First-principles data

InKTe2 in I4/mcm was studied in r²SCAN, where its theoretical smallest direct gap equals 1.570 eV.

A sheet of In3Ga3Se4Te2 in Cm (2 layers) was studied in HSE06@PBE, where its theoretical smallest direct gap equals 1.710 eV.

Within HSE06, the (010) surface of Sr2GeO4 in Fddd (7.8 Å film) is found to have a theoretical smallest direct gap of 3.935 eV.

Within HSE06, NaPSe3 in C2/m is found to have a theoretical smallest direct gap of 2.431 eV.

the (110) K2Pd3Se4 surface in Fmmm (5.5 Å thin film) was studied in HISS, where its theoretical smallest direct gap equals 0.472 eV.

the (010) Ca5Se6Sr surface in C2/m (6.3 Å thin film) was studied in HISS, where its theoretical smallest direct gap equals 2.179 eV.

Within HSE06+D3(BJ), a two-dimensional crystal of HgSe2Sn in R3m (1L nanosheet) is found to have a theoretical smallest direct gap of 0.886 eV.

S2SeY2 in Immm was studied in HSE06, where its theoretical smallest direct gap equals 3.174 eV.

As measured, bulk ZnP2 (P43212) has a smallest direct gap of 2.46 eV (at an unstated temperature). Within HSE06, the (100) surface of ZnP2 in Pna21 (9.2 Å film) is found to have a theoretical smallest direct gap of 2.389 eV.

Within HSE06, Co2NbSb2Sc in Pmn21 is found to have a theoretical smallest direct gap of 1.300 eV.

Within r2SCAN+rVV10, a two-dimensional crystal of As2Ge2Sr in R-3m (3 monolayers) (remark: doubtful: the gap is so narrow that the bands may be crossed or inverted) is found to have a theoretical smallest direct gap of 0.129 eV.

When bulk S2Sn (CdI2 type (C6), P-3m1) is measured, the smallest direct gap is 2.88 eV (direct transition, optical absorption). Within sX-LDA, the (110) S2Sn surface in I-42d (10.1 Å thin film) is found to have a theoretical smallest direct gap of 2.230 eV.

Within HSE06, AsGeNSr2 in P21/m is found to have a theoretical smallest direct gap of 1.173 eV.

The (010) surface of Ba3Mg2As4 in C2/m (6.8 Å film) was studied in HSEsol (remark: doubtful: the gap is so narrow that the bands may be crossed or inverted), where its theoretical smallest direct gap equals 0.096 eV.

Within BLYP+D3, the (11-20) LaLi2NaP2 surface in P-3m1 (10.7 Å thin film) is found to have a theoretical smallest direct gap of 1.129 eV.

the (100) CdPbSe4Zn2 surface in I-4 (15.3 Å thin film) was studied in r²SCAN, where its theoretical smallest direct gap equals 1.895 eV.

The (100) surface of BaCaTe4 in P4/nbm (10.3 Å film) was studied in r2SCAN+D3(BJ)-ATM, where its theoretical smallest direct gap equals 1.403 eV.

In5PAs2Sb2 in I-4m2 was studied in HSE06, where its theoretical smallest direct gap equals 0.291 eV.

Within HSE12, the (010) surface of Sr5CaO6 in C2/m (16.1 Å film) is found to have a theoretical smallest direct gap of 3.130 eV.

the (010) Ge4SiSn surface in Cm (8.2 Å layer with hydrogen surface passivation) was studied in HSE06, where its theoretical smallest direct gap equals 1.714 eV and its surface energy relative to the bulk and H2 molecules equals 0.256 J/m².

SSe2Te2Zn5 in I-4m2 was studied in r2SCAN+D4, where its theoretical smallest direct gap equals 1.641 eV.

Within HSE06, the (110) CuSe3TlZr surface in Cmcm (7.4 Å thin film) is found to have a theoretical smallest direct gap of 2.019 eV.

Within HSE06, the (100) Al3In2P5 surface in C2 (8.9 Å thin film) is found to have a theoretical smallest direct gap of 1.731 eV.

the (100) CaMgP4Si2 surface in I-4 (6.3 Å thin film) was studied in HSE06, where its theoretical smallest direct gap equals 0.624 eV.

Cu2Te3Ti in P21/m was studied in HSE12s (remark: doubtful), where its theoretical smallest direct gap equals 0.425 eV.

Within LAK, the (010) Cd2Pb2Se5Sn surface in R-3m (8.4 Å thin film) is found to have a theoretical smallest direct gap of 1.367 eV.

Within LDA, the (010) surface of SrAuBiSe3 in P21/m (12.2 Å film) is found to have a theoretical smallest direct gap of 1.153 eV.

AcBi2Li2Rb in P-3m1 was studied in HSE03, where its theoretical smallest direct gap equals 1.092 eV.

Within GW (G0W0@r2SCAN), STeW in Imm2 is found to have a theoretical smallest direct gap of 1.539 eV.

the (010) Ag2CaF8Ge surface in Cmmm (11.4 Å thin film) was studied in MS-B86bl, where its theoretical smallest direct gap equals 2.268 eV.

Within HSE03, the (010) Al2As3In surface in Cc (18.5 Å thin film) is found to have a theoretical smallest direct gap of 1.946 eV.

Within HSE06, the (11-20) C4Hf2SiZr surface in P3m1 (5.2 Å thin film) is found to have a theoretical smallest direct gap of 1.203 eV.